Computed values

HfV(BO3)2 (R-3) (temperature: 300, grain: 50) was studied in HSE06 hybrid DFT (remark: without scattering by spins), where its lattice thermal conductivity along the most conductive direction at room temperature from the Boltzmann transport equation with HSE06 equals 12.49 W m⁻¹ K⁻¹, its average lattice thermal conductivity without isotope scattering at room temperature from the Boltzmann transport equation using HSE06 equals 11.76 W m⁻¹ K⁻¹, its lattice thermal conductivity along the a axis at room temperature from the Boltzmann transport equation with HSE06 equals 12.49 W m⁻¹ K⁻¹, its κph,b (300 K, HSE06 BTE) equals 12.49 W m⁻¹ K⁻¹ and its lattice part of the thermal conductivity parallel to c at room temperature (Boltzmann transport theory, HSE06 hybrid DFT) equals 9.76 W m⁻¹ K⁻¹. tetragonal MgZnS2 (I-42d, tetragonal) (temperature: 300) was studied in HSE06 hybrid DFT, where its lattice thermal conductivity along the most conductive direction at room temperature from the Boltzmann transport equation with HSE06 equals 15.49 W m⁻¹ K⁻¹, its average lattice thermal conductivity without isotope scattering at room temperature from the Boltzmann transport equation using HSE06 equals 15.20 W m⁻¹ K⁻¹, its 4-phonon scattering normalised by total scattering for heat-transporting modes at room temperature (phonon Boltzmann equation, HSE06 hybrid DFT) equals 8.5 %, its MFP below which phonons contribute 50% of κ_lat at room temperature (HSE06, BTE) equals 185.7 nm, its lattice thermal conductivity along the a axis at room temperature from the Boltzmann transport equation with HSE06 equals 14.30 W m⁻¹ K⁻¹ and its κph,b (300 K, HSE06 BTE) equals 14.30 W m⁻¹ K⁻¹. rhombohedral LiSr4CeCd4As7 (R3m, rhombohedral) (temperature: 300) was studied in HSE06 hybrid DFT, where its lattice thermal conductivity along the most conductive direction at room temperature from the Boltzmann transport equation with HSE06 equals 2.77 W m⁻¹ K⁻¹, its average lattice thermal conductivity without isotope scattering at room temperature from the Boltzmann transport equation using HSE06 equals 2.32 W m⁻¹ K⁻¹, its 4-phonon scattering normalised by total scattering for heat-transporting modes at room temperature (phonon Boltzmann equation, HSE06 hybrid DFT) equals 7.8 %, its MFP below which phonons contribute 50% of κ_lat at room temperature (HSE06, BTE) equals 19.6 nm, its lattice thermal conductivity along the a axis at room temperature from the Boltzmann transport equation with HSE06 equals 2.77 W m⁻¹ K⁻¹ and its κph,b (300 K, HSE06 BTE) equals 2.77 W m⁻¹ K⁻¹. pyrochlore La2Hf2O7 (Fd-3m, cubic) (temperature: 300) was studied in HSE06 hybrid DFT, where its lattice thermal conductivity along the most conductive direction at room temperature from the Boltzmann transport equation with HSE06 equals 2.50 W m⁻¹ K⁻¹, its average lattice thermal conductivity without isotope scattering at room temperature from the Boltzmann transport equation using HSE06 equals 2.50 W m⁻¹ K⁻¹, its 4-phonon scattering normalised by total scattering for heat-transporting modes at room temperature (phonon Boltzmann equation, HSE06 hybrid DFT) equals 12.6 %, its MFP below which phonons contribute 50% of κ_lat at room temperature (HSE06, BTE) equals 28.9 nm, its lattice thermal conductivity along the a axis at room temperature from the Boltzmann transport equation with HSE06 equals 2.50 W m⁻¹ K⁻¹ and its κph,b (300 K, HSE06 BTE) equals 2.50 W m⁻¹ K⁻¹. Within HSE06 hybrid DFT, CuAu-ordered CuInS2 (temperature: 300) is found to have a lattice thermal conductivity along the most conductive direction at room temperature from the Boltzmann transport equation with HSE06 of 9.87 W m⁻¹ K⁻¹, an average lattice thermal conductivity without isotope scattering at room temperature from the Boltzmann transport equation using HSE06 of 9.66 W m⁻¹ K⁻¹, a HSE06 four-phonon scattering fraction for heat-carrying modes at room temperature of 22 %, a MFP below which phonons contribute 50% of κ_lat at room temperature (HSE06, BTE) of 259.6 nm, a lattice thermal conductivity along the a axis at room temperature from the Boltzmann transport equation with HSE06 of 9.87 W m⁻¹ K⁻¹ and a κph,b (300 K, HSE06 BTE) of 9.87 W m⁻¹ K⁻¹. Measurements on CuInS2 (chalcopyrite, I-42d) find a thermal conductivity of 0.037 W/(cm K), or 3.7 W/(m K). Within HSE06 hybrid DFT, tetragonal CuBeO2 (P42/mmc, tetragonal) (temperature: 300) (remark: without scattering by spins) is found to have a lattice thermal conductivity along the most conductive direction at room temperature from the Boltzmann transport equation with HSE06 of 84.16 W m⁻¹ K⁻¹, an average lattice thermal conductivity without isotope scattering at room temperature from the Boltzmann transport equation using HSE06 of 74.33 W m⁻¹ K⁻¹, a lattice thermal conductivity along the a axis at room temperature from the Boltzmann transport equation with HSE06 of 84.16 W m⁻¹ K⁻¹, a κph,b (300 K, HSE06 BTE) of 84.16 W m⁻¹ K⁻¹ and a lattice part of the thermal conductivity parallel to c at room temperature (Boltzmann transport theory, HSE06 hybrid DFT) of 43.98 W m⁻¹ K⁻¹. monoclinic Lu2MoO6 (C2/c, monoclinic) was studied in HSE06 hybrid DFT, where its lattice thermal conductivity along the most conductive direction at room temperature from the Boltzmann transport equation with HSE06 equals 2.78 W m⁻¹ K⁻¹. Within HSE06 hybrid DFT, PdCr2F8 (P-1) (temperature: 300) (remark: without scattering by spins) is found to have a lattice thermal conductivity along the most conductive direction at room temperature from the Boltzmann transport equation with HSE06 of 7.33 W m⁻¹ K⁻¹, an average lattice thermal conductivity without isotope scattering at room temperature from the Boltzmann transport equation using HSE06 of 5.91 W m⁻¹ K⁻¹, a lattice thermal conductivity along the a axis at room temperature from the Boltzmann transport equation with HSE06 of 5.80 W m⁻¹ K⁻¹, a κph,b (300 K, HSE06 BTE) of 6.86 W m⁻¹ K⁻¹ and a lattice part of the thermal conductivity parallel to c at room temperature (Boltzmann transport theory, HSE06 hybrid DFT) of 3.96 W m⁻¹ K⁻¹. Within HSE06 hybrid DFT, orthorhombic ZnGaAlO4 (Imma, orthorhombic) is found to have a lattice thermal conductivity along the most conductive direction at room temperature from the Boltzmann transport equation with HSE06 of 24.40 W m⁻¹ K⁻¹. Within HSE06 hybrid DFT, monoclinic Hg2Ga4GeSiP8 (P2, monoclinic) is found to have a lattice thermal conductivity along the most conductive direction at room temperature from the Boltzmann transport equation with HSE06 of 9.59 W m⁻¹ K⁻¹ and a HSE06 lattice thermal conductivity for 50 nm grains normalized to the bulk value at room temperature of 35 %. Within HSE06 hybrid DFT, Ga4TiO8 (C2/m) is found to have a lattice thermal conductivity along the most conductive direction at room temperature from the Boltzmann transport equation with HSE06 of 17.26 W m⁻¹ K⁻¹. hexagonal LaZnGa2AlP4O (P63mc, hexagonal) (temperature: 300) was studied in HSE06 hybrid DFT, where its lattice thermal conductivity along the most conductive direction at room temperature from the Boltzmann transport equation with HSE06 equals 15.65 W m⁻¹ K⁻¹, its average lattice thermal conductivity without isotope scattering at room temperature from the Boltzmann transport equation using HSE06 equals 13.62 W m⁻¹ K⁻¹, its 4-phonon scattering normalised by total scattering for heat-transporting modes at room temperature (phonon Boltzmann equation, HSE06 hybrid DFT) equals 5.3 %, its MFP below which phonons contribute 50% of κ_lat at room temperature (HSE06, BTE) equals 111.8 nm, its lattice thermal conductivity along the a axis at room temperature from the Boltzmann transport equation with HSE06 equals 15.65 W m⁻¹ K⁻¹ and its κph,b (300 K, HSE06 BTE) equals 15.65 W m⁻¹ K⁻¹. monoclinic BeGa4S7 (C2, monoclinic) (temperature: 300) was studied in HSE06 hybrid DFT, where its lattice thermal conductivity along the most conductive direction at room temperature from the Boltzmann transport equation with HSE06 equals 12.82 W m⁻¹ K⁻¹, its average lattice thermal conductivity without isotope scattering at room temperature from the Boltzmann transport equation using HSE06 equals 11.94 W m⁻¹ K⁻¹, its 4-phonon scattering normalised by total scattering for heat-transporting modes at room temperature (phonon Boltzmann equation, HSE06 hybrid DFT) equals 5.7 %, its MFP below which phonons contribute 50% of κ_lat at room temperature (HSE06, BTE) equals 155.2 nm, its lattice thermal conductivity along the a axis at room temperature from the Boltzmann transport equation with HSE06 equals 12.10 W m⁻¹ K⁻¹ and its κph,b (300 K, HSE06 BTE) equals 10.54 W m⁻¹ K⁻¹. triclinic PbThMo10Re2Se4S12 (P-1, triclinic) (temperature: 300) was studied in HSE06 hybrid DFT, where its lattice thermal conductivity along the most conductive direction at room temperature from the Boltzmann transport equation with HSE06 equals 1.65 W m⁻¹ K⁻¹, its average lattice thermal conductivity without isotope scattering at room temperature from the Boltzmann transport equation using HSE06 equals 1.30 W m⁻¹ K⁻¹, its 4-phonon scattering normalised by total scattering for heat-transporting modes at room temperature (phonon Boltzmann equation, HSE06 hybrid DFT) equals 7.6 %, its MFP below which phonons contribute 50% of κ_lat at room temperature (HSE06, BTE) equals 14.1 nm, its lattice thermal conductivity along the a axis at room temperature from the Boltzmann transport equation with HSE06 equals 1.43 W m⁻¹ K⁻¹ and its κph,b (300 K, HSE06 BTE) equals 1.44 W m⁻¹ K⁻¹. Within HSE06 hybrid DFT, Ba2CuWO6 (C2/m) (temperature: 300) (remark: without scattering by spins) is found to have a lattice thermal conductivity along the most conductive direction at room temperature from the Boltzmann transport equation with HSE06 of 1.86 W m⁻¹ K⁻¹, an average lattice thermal conductivity without isotope scattering at room temperature from the Boltzmann transport equation using HSE06 of 1.69 W m⁻¹ K⁻¹, a lattice thermal conductivity along the a axis at room temperature from the Boltzmann transport equation with HSE06 of 1.53 W m⁻¹ K⁻¹, a κph,b (300 K, HSE06 BTE) of 1.86 W m⁻¹ K⁻¹ and a lattice part of the thermal conductivity parallel to c at room temperature (Boltzmann transport theory, HSE06 hybrid DFT) of 1.71 W m⁻¹ K⁻¹. Within HSE06 hybrid DFT, CoAl3O6 (R3) (temperature: 300) is found to have a lattice thermal conductivity along the most conductive direction at room temperature from the Boltzmann transport equation with HSE06 of 38.11 W m⁻¹ K⁻¹, an average lattice thermal conductivity without isotope scattering at room temperature from the Boltzmann transport equation using HSE06 of 36.14 W m⁻¹ K⁻¹, a 4-phonon scattering normalised by total scattering for heat-transporting modes at room temperature (phonon Boltzmann equation, HSE06 hybrid DFT) of 1.9 %, a MFP below which phonons contribute 50% of κ_lat at room temperature (HSE06, BTE) of 73.6 nm, a lattice thermal conductivity along the a axis at room temperature from the Boltzmann transport equation with HSE06 of 35.10 W m⁻¹ K⁻¹ and a κph,b (300 K, HSE06 BTE) of 35.10 W m⁻¹ K⁻¹. 4H-ZnS (P63mc) (temperature: 300) was studied in HSE06 hybrid DFT, where its lattice thermal conductivity along the most conductive direction at room temperature from the Boltzmann transport equation with HSE06 equals 30.91 W m⁻¹ K⁻¹, its average lattice thermal conductivity without isotope scattering at room temperature from the Boltzmann transport equation using HSE06 equals 32.85 W m⁻¹ K⁻¹, its 4-phonon scattering normalised by total scattering for heat-transporting modes at room temperature (phonon Boltzmann equation, HSE06 hybrid DFT) equals 16.7 %, its MFP below which phonons contribute 50% of κ_lat at room temperature (HSE06, BTE) equals 348.4 nm, its lattice thermal conductivity along the a axis at room temperature from the Boltzmann transport equation with HSE06 equals 30.91 W m⁻¹ K⁻¹ and its κph,b (300 K, HSE06 BTE) equals 30.91 W m⁻¹ K⁻¹. Experiment gives ZnS (wurtzite, P63mc) a thermal conductivity of 27 W/(m K) (in the basal plane). Within HSE06 hybrid DFT, monoclinic AgBiS2 (C2/c, monoclinic) (temperature: 300) is found to have a lattice thermal conductivity along the most conductive direction at room temperature from the Boltzmann transport equation with HSE06 of 0.80 W m⁻¹ K⁻¹, an average lattice thermal conductivity without isotope scattering at room temperature from the Boltzmann transport equation using HSE06 of 0.62 W m⁻¹ K⁻¹, a 4-phonon scattering normalised by total scattering for heat-transporting modes at room temperature (phonon Boltzmann equation, HSE06 hybrid DFT) of 22.4 %, a MFP below which phonons contribute 50% of κ_lat at room temperature (HSE06, BTE) of 13.0 nm, a lattice thermal conductivity along the a axis at room temperature from the Boltzmann transport equation with HSE06 of 0.67 W m⁻¹ K⁻¹ and a κph,b (300 K, HSE06 BTE) of 0.54 W m⁻¹ K⁻¹. When AgBiS2 (alloy, Fm-3m) is measured, the thermal conductivity is 0.68 W/(m K) (298 K, less the electrons' part). Within HSE06 hybrid DFT, orthorhombic Ga3AlN4 (Pmn21, orthorhombic) (temperature: 300) is found to have a lattice thermal conductivity along the most conductive direction at room temperature from the Boltzmann transport equation with HSE06 of 138.46 W m⁻¹ K⁻¹, an average lattice thermal conductivity without isotope scattering at room temperature from the Boltzmann transport equation using HSE06 of 145.40 W m⁻¹ K⁻¹, a 4-phonon scattering normalised by total scattering for heat-transporting modes at room temperature (phonon Boltzmann equation, HSE06 hybrid DFT) of 2.9 %, a MFP below which phonons contribute 50% of κ_lat at room temperature (HSE06, BTE) of 677.2 nm, a lattice thermal conductivity along the a axis at room temperature from the Boltzmann transport equation with HSE06 of 135.08 W m⁻¹ K⁻¹ and a κph,b (300 K, HSE06 BTE) of 133.12 W m⁻¹ K⁻¹. monoclinic TlBaPrSc2Se2S4 (Cc, monoclinic) (temperature: 300) was studied in HSE06 hybrid DFT, where its lattice thermal conductivity along the most conductive direction at room temperature from the Boltzmann transport equation with HSE06 equals 0.74 W m⁻¹ K⁻¹, its average lattice thermal conductivity without isotope scattering at room temperature from the Boltzmann transport equation using HSE06 equals 0.53 W m⁻¹ K⁻¹, its 4-phonon scattering normalised by total scattering for heat-transporting modes at room temperature (phonon Boltzmann equation, HSE06 hybrid DFT) equals 13.7 %, its MFP below which phonons contribute 50% of κ_lat at room temperature (HSE06, BTE) equals 7.2 nm, its lattice thermal conductivity along the a axis at room temperature from the Boltzmann transport equation with HSE06 equals 0.60 W m⁻¹ K⁻¹ and its κph,b (300 K, HSE06 BTE) equals 0.41 W m⁻¹ K⁻¹. Within HSE06 hybrid DFT, monoclinic CaCo2O4 (P21/m, monoclinic) (temperature: 300) is found to have a lattice thermal conductivity along the most conductive direction at room temperature from the Boltzmann transport equation with HSE06 of 41.57 W m⁻¹ K⁻¹, an average lattice thermal conductivity without isotope scattering at room temperature from the Boltzmann transport equation using HSE06 of 32.22 W m⁻¹ K⁻¹, a 4-phonon scattering normalised by total scattering for heat-transporting modes at room temperature (phonon Boltzmann equation, HSE06 hybrid DFT) of 3.0 %, a MFP below which phonons contribute 50% of κ_lat at room temperature (HSE06, BTE) of 52.0 nm, a lattice thermal conductivity along the a axis at room temperature from the Boltzmann transport equation with HSE06 of 41.57 W m⁻¹ K⁻¹ and a κph,b (300 K, HSE06 BTE) of 37.81 W m⁻¹ K⁻¹. Within HSE06 hybrid DFT, tetragonal LaZnPO (P4/nmm, tetragonal) (temperature: 300) is found to have a lattice thermal conductivity along the most conductive direction at room temperature from the Boltzmann transport equation with HSE06 of 10.52 W m⁻¹ K⁻¹, an average lattice thermal conductivity without isotope scattering at room temperature from the Boltzmann transport equation using HSE06 of 8.25 W m⁻¹ K⁻¹, a 4-phonon scattering normalised by total scattering for heat-transporting modes at room temperature (phonon Boltzmann equation, HSE06 hybrid DFT) of 5.9 %, a MFP below which phonons contribute 50% of κ_lat at room temperature (HSE06, BTE) of 30.8 nm, a lattice thermal conductivity along the a axis at room temperature from the Boltzmann transport equation with HSE06 of 10.52 W m⁻¹ K⁻¹ and a κph,b (300 K, HSE06 BTE) of 10.52 W m⁻¹ K⁻¹. Within HSE06 hybrid DFT, rhombohedral SrPbLa2Ni2Ru2O12 (R3, rhombohedral) (temperature: 300) (remark: without scattering by spins) is found to have a lattice thermal conductivity along the most conductive direction at room temperature from the Boltzmann transport equation with HSE06 of 1.14 W m⁻¹ K⁻¹, an average lattice thermal conductivity without isotope scattering at room temperature from the Boltzmann transport equation using HSE06 of 1.11 W m⁻¹ K⁻¹, a lattice thermal conductivity along the a axis at room temperature from the Boltzmann transport equation with HSE06 of 1.14 W m⁻¹ K⁻¹, a κph,b (300 K, HSE06 BTE) of 1.14 W m⁻¹ K⁻¹ and a lattice part of the thermal conductivity parallel to c at room temperature (Boltzmann transport theory, HSE06 hybrid DFT) of 1.03 W m⁻¹ K⁻¹. Within HSE06 hybrid DFT, monoclinic AgNiCoO4 (P2/c, monoclinic) is found to have a lattice thermal conductivity along the most conductive direction at room temperature from the Boltzmann transport equation with HSE06 of 63.68 W m⁻¹ K⁻¹.